According to EAM (force field), hcp rhenium (P6_3/mmc) (biaxially strained by -0.75% in the (0001) plane) (remark: without LO-TO splitting) has a highest zone-center phonon of 249 cm⁻¹.
According to PBE+D2, rocksalt aluminum nitride (biaxially strained by -1.6% in the (111) plane) (remark: without LO-TO splitting) has a highest zone-center phonon of 499 cm⁻¹. Experiment gives AlN (F-43m) a highest zone-centre phonon of 646 cm⁻¹ (film, infrared spectroscopic ellipsometry).
According to DFT-PBE, zincblende silver chloride (ε_[110] = +1%, uniaxial) (remark: without LO-TO splitting) has a highest zone-center phonon of 123 cm⁻¹. Measurements on unstrained AgCl (Fm-3m) find a highest zone-centre phonon of 105 cm⁻¹ (290 K, far-infrared reflection).
According to DFT-PBE, Sr4PdO6 (R-3c) (remark: without LO-TO splitting) has a highest zone-center phonon of 501 cm⁻¹.
At the PBE+D3(BJ) level, KSr2AsBr2 (P-6m2) (remark: without LO-TO splitting) shows a highest zone-center phonon of 191 cm⁻¹.
According to CHGNet 0.3.0 (machine-learned potential), B2 ScRu (Pm-3m) (biaxially strained by +1.5% in the (001) plane) (remark: without LO-TO splitting) has a highest zone-center phonon of 106 cm⁻¹.
At the SevenNet-l3i5 (machine-learned potential) level, Cd3 Co3 Mg2 O8 (Pm) (remark: not the ground state; without LO-TO splitting) shows a highest zone-center phonon of 500 cm⁻¹.
At the DFT-PBEsol level, Cu1 Li1 Si1 (P-62m) (remark: without LO-TO splitting) shows a highest zone-center phonon of 449 cm⁻¹.
According to SevenNet-l3i5 (machine-learned potential), Al4 In1 Sb5 (Cm) (remark: without LO-TO splitting) has a highest zone-center phonon of 275 cm⁻¹.
According to rev-vdW-DF2, PbSnO2 (P4mm) (+1.2% biaxial strain in the (001) plane) (remark: without LO-TO splitting) has a highest zone-center phonon of 405 cm⁻¹.
At the PET-OMat-S (machine-learned potential) level, ScAuCdAl (F-43m) (remark: without LO-TO splitting) shows a highest zone-center phonon of 234 cm⁻¹.
According to CHGNet 0.3.0 (machine-learned potential), an isolated sheet of gallium(II) sulfide (biaxially strained in plane by -1.5%) (remark: without LO-TO splitting) has a highest zone-center phonon of 251 cm⁻¹.